{"compound": "trigonal SrBiSbO₆", "space_group": "P312", "method": "PBE", "remark": "without LO-TO splitting", "ω_max(Γ) [1/cm]": 599}
{"compound": "ScCu3Ga2O6", "space_group": "C2/m", "method": "PBEsol", "remark": "without LO-TO splitting", "ω_max(Γ) [1/cm]": 697}
{"compound": "trigonal selenium", "system": "(101̄0) in-plane biaxial strain of -0.8%", "measured": "unstrained Se (P3221): highest zone-centre phonon 237 cm⁻¹ (Raman-active A1 mode)", "method": "PET-OMat-S+D3(BJ) (machine-learned potential)", "remark": "without LO-TO splitting", "ω_max(Γ) [1/cm]": 209}
{"compound": "orthorhombic SiGe", "space_group": "Pmma", "system": "(010) in-plane biaxial strain of -1%", "measured": "Si0.5Ge0.5 (diamond-type random alloy, Fd-3m): highest zone-centre phonon 490 cm⁻¹ (film, 300 K, Raman scattering)", "method": "AM05", "remark": "without LO-TO splitting", "ω_max(Γ) [1/cm]": 491}